LaGe3 [Pm-3m] | LDA | density of states within about 0.2 eV of the Fermi energy: 0.585 states/eV per atom | G_VRH: 47.58 GPa | Young's modulus E in the Hill approximation: 119.8 GPa | single-crystal elastic constant C11: 132.7 GPa | single-crystal elastic constant C12: 58.22 GPa | single-crystal elastic constant C44: 56.08 GPa
GaSnN2 [R-3m], at 7.5 GPa | WC | density of states within about 0.2 eV of the Fermi energy: 0.214 states/eV per atom | average Fermi velocity: 8.617 10⁵ m/s
VSiC2 [P63mc] | revPBE | density of states within about 0.2 eV of the Fermi energy: 0.534 states/eV per atom
Ag2NiSn [F-43m], -1.5% strain applied along the [001] axis | GGA-PBEsol | density of states within about 0.2 eV of the Fermi energy: 0.416 states/eV per atom | average Fermi velocity: 8.031 10⁵ m/s | energy relative to the unstrained structure: 0.490 meV atom⁻¹ | uniaxial stress (+ tensile, − compressive): -0.313 GPa
B2 CoGa [Pm-3m] | LDA | density of states within about 0.2 eV of the Fermi energy: 0.580 states/eV per atom | average Fermi velocity: 2.874 10⁵ m/s
PdTe2 [P-3m1], at 8 GPa | GGA-PBEsol | density of states within about 0.2 eV of the Fermi energy: 0.434 states/eV per atom | average Fermi velocity: 7.516 10⁵ m/s
face-centered cubic Ta | GGA-PBE | density of states within about 0.2 eV of the Fermi energy: 1.226 states/eV per atom | average Fermi velocity: 5.523 10⁵ m/s | total-energy difference E − E_P42/mnm: 243.1 meV atom⁻¹
BaHgBi [P63/mmc], P = 1 GPa | WC | density of states within about 0.2 eV of the Fermi energy: 0.488 states/eV per atom
Sc3Ta3Bi2 [Amm2], at 2 GPa | rSCAN | density of states within about 0.2 eV of the Fermi energy: 0.880 states/eV per atom
AgTa2Sb3 [P-4m2] | GGA-PBEsol | density of states within about 0.2 eV of the Fermi energy: 0.504 states/eV per atom | G_VRH: 72.00 GPa | Young's modulus E in the Hill approximation: 183.6 GPa | single-crystal elastic constant C11: 191.1 GPa | single-crystal elastic constant C12: 121.1 GPa | single-crystal elastic constant C13: 86.12 GPa
Cu3PSb [Pmm2], on the lattice of Cu3PAs | GGA-PBEsol | density of states within about 0.2 eV of the Fermi energy: 0.439 states/eV per atom
Ir3Pb [Pm-3m] | rev-vdW-DF2 | density of states within about 0.2 eV of the Fermi energy: 1.462 states/eV per atom
Co2PtSi6 [Immm], in the Co2NiSi6 lattice | LDA | density of states within about 0.2 eV of the Fermi energy: 0.217 states/eV per atom
PtCoB2 [P21/m] | GGA-PBE | density of states within about 0.2 eV of the Fermi energy: 0.506 states/eV per atom
Ba2ScSbS6 [Fm-3m] | LDA | density of states within about 0.2 eV of the Fermi energy: 0.260 states/eV per atom
Co [Fm-3m], +1.5% strain applied along the [111] axis | r²SCAN | density of states within about 0.2 eV of the Fermi energy: 0.652 states/eV per atom | average Fermi velocity: 5.498 10⁵ m/s | spin polarization near EF: -61.85 % | max. atomic spin moment ms: 2.020 μB; vs lab value: Co (cubic close-packed (fcc), nanocrystalline, Fm-3m): ordered moment = 1.8 μB (film, 21.6 nm, for Co, 300 K, SQUID magnetometry)